Simulation summary

Task: estimate the HISS result for Ga$_{2}$SSi(110) surface (I$\bar{4}$2d, No. 122) (9.8 Å thick film).
Answer: calculated VBM–CBM gap 1.66 eV

Q: What does v2-sregTM give for a two-dimensional (2D) nanosheet of F$_{6}$InScSn (P3, No. 143) (1-layer-thick film)?
A: The calculated VBM–CBM gap is 4.10 eV.

Task: estimate the MS2 result for AgAuCs$_{10}$O$_{4}$Te$_{2}$ (I4/mmm, No. 139).
Answer: calculated VBM–CBM gap 1.43 eV

Task: estimate the BEEF-vdW result for a slab cut parallel to the (110) plane of NbNi$_{2}$Sn (≈11 Å thick, Sn → Al substitution at the outermost Sn sites).
Answer: calculated VBM–CBM gap 0.00 eV

Task: estimate the r2SCAN meta-GGA result for dithallium tritelluride(010) surface (C2/c, No. 15) (9.7 Å thick film).
Answer: calculated VBM–CBM gap 0.95 eV
In experiments on bulk Tl2Te3 (C2/c), the band gap is 0.68 eV.

Q: What does OFR2 give for FeNb$_{2}$V (P4/mmm, No. 123)?
A: The calculated VBM–CBM gap is 0.00 eV.

Task: estimate the r²SCAN+SOC result for the (11-20) surface of Sc4InBiN2 (P-6m2) (8.2 Å film).
Answer: calculated VBM–CBM gap 0.00 eV

Task: estimate the HSE06 hybrid DFT result for Cu$_{4}$Ni (I4/mmm, No. 139).
Answer: calculated VBM–CBM gap 0.00 eV
As measured, Cu0.8Ni0.2 (alloy) has a band gap of 0 eV (metallic, no gap).